First-principles data

| Compound | Symmetry | Theory | Remark | Result | expt. |
|---|---|---|---|---|---|
| Na2MgCuH5 | Cmc21 | r²SCAN shifted to the HSE06 gap | - | direct absorption edge (α = 1 μm⁻¹) 4.12 eV; computed absorption onset energy minus bandgap 0.37 eV; direct absorption edge (α = 10 μm⁻¹) 4.19 eV; direct absorption coefficient at 589 nm 0.00 per μm; ideal solar cell efficiency for a 0.5 μm thick absorber with direct absorption only 0.0 % | - |
| AlMn₂YSr₂O₇ | Ima2, no. 46 | r²SCAN+U | - | Bader partial charge averaged over Sr sites 1.59 e; Bader partial charge averaged over Y sites 2.19 e; Bader partial charge averaged over Mn sites 1.43 e; Bader partial charge averaged over Al sites 2.55 e; Bader partial charge averaged over O sites -1.54 e | - |
| V3Rh | Cmcm | r²SCAN | - | N(E$_{F}$) 0.61 per eV per atom | - |
| ZrIr$_{3}$ | P6$_{3}$/mmc | r²SCAN | - | Re(ε) at 633 nm 9.0; Im(ε) at 633 nm 27 | - |
| ScAu$_{2}$Al$_{2}$ | I4/mmm | r²SCAN | - | hyperbolic window width 0.00 eV; average interband dielectric loss factor ε″ over the 800–2500 nm band 23 | - |
| Ca2ZnBiAs | P21/m | r²SCAN+rVV10 | - | CBM effective mass 0.65 mₑ | - |
| LiErIn2Cl6 | P21/c | HSE06 | 4f levels left out | computed E$_{g}$ 4.27 eV | - |
| Bi3InSe6 | R3m | r²SCAN+rVV10 | - | m$_{h}$* (ab plane) 0.61 mₑ; hole effective mass along the c axis 0.56 mₑ | - |
| CrPd$_{12}$Al$_{3}$ | P4/mmm | r²SCAN | - | net magnetic moment μ 0.00 μB/atom | - |
| AgAlBrCl$_{3}$ | P1 | HSE06 | - | computed smallest direct gap 5.03 eV; computed band gap including spin-orbit coupling 4.83 eV | - |
| Pr$_{3}$SbO$_{7}$ | Cmcm | HSE06 | 4f levels left out | computed smallest direct gap 4.82 eV; computed band gap including spin-orbit coupling 4.54 eV; computed minimum direct band gap with spin-orbit coupling 4.80 eV | - |
| NaSbBr$_{4}$ | C2/c | HSE06 | - | computed E$_{g}$ 3.42 eV | - |
| GdNpO$_{4}$ | P4/mmm | r²SCAN | - | CBM effective mass 2.10 mₑ | - |
| GeO$_{2}$ | C2 | r²SCAN | - | band gap E$_{g}$ neglecting spin-orbit coupling (r2SCAN) 4.39 eV | GeO2 (rutile, P42/mnm): band gap = 4.68 eV (10 K, optical absorption) |
| CaPdGa$_{2}$Si | Cmcm | r²SCAN | - | shear modulus of elasticity 35.0 GPa; Young's modulus E 92.6 GPa; Poisson's ratio 0.32; density 5.65 g cm⁻³; hydrostatic bulk modulus 86.9 GPa; universal anisotropy index A^U 0.98 | - |
| La$_{2}$Pt$_{3}$Zn$_{4}$Ga | P$\bar{4}$m2 | r²SCAN | - | electric field gradient V$_{zz}$ at La 4.62 ×10²¹ V/m²; EFG asymmetry parameter η at the La site 0.33; unsigned quadrupole coupling constant (QCC) of La 23.0 MHz; highest-frequency La NQR line 4.88 MHz; electric field gradient V$_{zz}$ at Ga -4.88 ×10²¹ V/m²; EFG asymmetry parameter η at the Ga site 0.00 | - |
| Li$_{4}$Sc$_{3}$GaS$_{8}$ | R$\bar{3}$m | r²SCAN | - | CBM effective mass 0.38 mₑ | - |
| CaCuAl$_{3}$ | Pnma | r²SCAN | - | Re(ε) at 633 nm 0.85; Im(ε) at 633 nm 32 | - |
| LaPd$_{2}$Al$_{2}$ | P4/nmm | r²SCAN | elastically unstable | density 6.83 g cm⁻³ | - |
| NaAgCdF$_{4}$ | Imma | r²SCAN+SOC | - | energy separation of the spin-split valence bands 0.00 meV; valence-band spin-splitting coefficient α 0.00 eV Å; spin-orbit-induced spin splitting in the conduction band 0.00 meV; SOC-induced spin-splitting parameter α (conduction band) 0.00 eV Å | - |
| Ti2Zn5Ge | Pbam | r²SCAN | - | unsigned quadrupole coupling constant (QCC) of Ge 75.8 MHz; highest-frequency Ge NQR line 12.6 MHz | - |
| Ca$_{2}$LaInN | P4/mmm | r²SCAN+rVV10 | - | unscreened free-electron (Drude) plasma energy 2.96 eV; lowest principal unscreened plasma frequency 2.91 eV; lowest plasmon energy 10.28 eV; solar absorptance of an opaque sample 61 %; visible light transmittance of a 10 nm film 39 %; hyperbolic window width 0.00 eV | - |
| TaNb$_{2}$Ru | P4/mmm | r²SCAN | - | σ$_{abs}$/V for a small spherical nanoparticle in water at λ = 400–700 nm 10 μm²/μm³; σ$_{abs}$/V for a small spherical nanoparticle in water at λ = 700–1350 nm 2.9 μm²/μm³ | - |
| Li5AlS4 | P21/m | r²SCAN | - | K/μ 2.04; compressional wave velocity 5.65 km s⁻¹; speed of sound (transverse waves) 3.08 km s⁻¹; average sound velocity 3.43 km s⁻¹; T$_{Debye}$ 400 K; glass limit of κ$_{lat}$ 1.0 W/(m K) | - |